Computed values

crystal & space group & measured & functional & remark & result \\
\hline
Fe1 Ir6 O36 Sc17 & #1 & - & DFT-r2SCAN & the magnetic order is undecided & maximum local magnetic moment 3.81 μB; μ_0M_s 0.08 T; min(E_non-FM) − EFM 0.0 meV per magnetic atom \\
Ca7 Cu1 O16 V8 & #5 & - & DFT-HSE06 & - & maximum local magnetic moment 2.19 μB; μ_0M_s 0.16 T; min(E_non-FM) − EFM -117 meV per magnetic atom \\
Mo1 N4 Sc3 & #12 & - & DFT-r2SCAN & - & maximum local magnetic moment 1.12 μB; μ_0M_s 0.00 T; min(E_non-FM) − EFM -155 meV per magnetic atom \\
V9Fe3Ga4 & P-43m & - & DFT-r2SCAN & - & maximum local magnetic moment 1.92 μB; μ_0M_s 0.49 T; unsigned degree of spin polarisation at EF 21 % \\
Ba1 O3 Sc1 & #221 & - & DFT-PBEsol & - & maximum local magnetic moment 0.32 μB; μ_0M_s 0.16 T; unsigned degree of spin polarisation at EF 98 %; min(E_non-FM) − EFM 13 meV per magnetic atom \\
Fe5 Ni3 & #65 & Fe0.625Ni0.375 (alloy): saturation moment per atom = 1.914 μB (2 K, mean moment, mainly fcc) & DFT-r2SCAN & - & maximum local magnetic moment 3.01 μB; μ_0M_s 2.10 T; unsigned degree of spin polarisation at EF 58 %; min(E_non-FM) − EFM 139 meV per magnetic atom \\
ScZr2N2 & R-3m & - & DFT-r2SCAN & - & maximum local magnetic moment 0.06 μB; μ_0M_s 0.07 T; unsigned degree of spin polarisation at EF 35 % \\
Cu1 Ge4 O12 Tb2 & #2 & - & DFT-HSE06 & 4f moments left out; the magnetic order is undecided & maximum local magnetic moment 0.78 μB; μ_0M_s 0.00 T; min(E_non-FM) − EFM 0.0 meV per magnetic atom \\
Ga2 O8 V3 & #166 & - & r²SCAN+rVV10 & the magnetic order is undecided & maximum local magnetic moment 1.29 μB; μ_0M_s 0.00 T; min(E_non-FM) − EFM -67 meV per magnetic atom \\
Ca3 In1 Pt2 & #227 & - & DFT-r2SCAN & - & maximum local magnetic moment 0.04 μB; μ_0M_s 0.04 T; unsigned degree of spin polarisation at EF 6 % \\
K₂Ni₂C₁₂O₁₂·2H₂O & #14 & - & DFT-r2SCAN & the magnetic order is undecided & maximum local magnetic moment 1.67 μB; μ_0M_s 0.13 T; min(E_non-FM) − EFM 0.0 meV per magnetic atom \\
Li2 Mn1 N2 & #164 & - & DFT-r2SCAN & - & maximum local magnetic moment 2.59 μB; μ_0M_s 0.00 T; min(E_non-FM) − EFM -8 meV per magnetic atom \\
Ca3 Ni4 O32 S8 Zn1 & #12 & - & r²SCAN+U & - & maximum local magnetic moment 1.74 μB; μ_0M_s 0.00 T; min(E_non-FM) − EFM -2 meV per magnetic atom \\
RuNbO4 & C2/m & - & DFT-r2SCAN & the magnetic order is undecided & maximum local magnetic moment 0.60 μB; μ_0M_s 0.00 T; unsigned degree of spin polarisation at EF 0.00 %; min(E_non-FM) − EFM -1 meV per magnetic atom \\
Cu3 Mn1 Ti8 & #123 & - & DFT-r2SCAN & the magnetic order is undecided & maximum local magnetic moment 3.50 μB; μ_0M_s 0.19 T; unsigned degree of spin polarisation at EF 27 %; min(E_non-FM) − EFM 1 meV per magnetic atom \\
C14 FeBe₂ & #194 & saturation moment per atom = 0.65 μB (magnetization) & DFT-r2SCAN & - & maximum local magnetic moment 2.39 μB; μ_0M_s 0.96 T; unsigned degree of spin polarisation at EF 2 %; min(E_non-FM) − EFM 122 meV per magnetic atom \\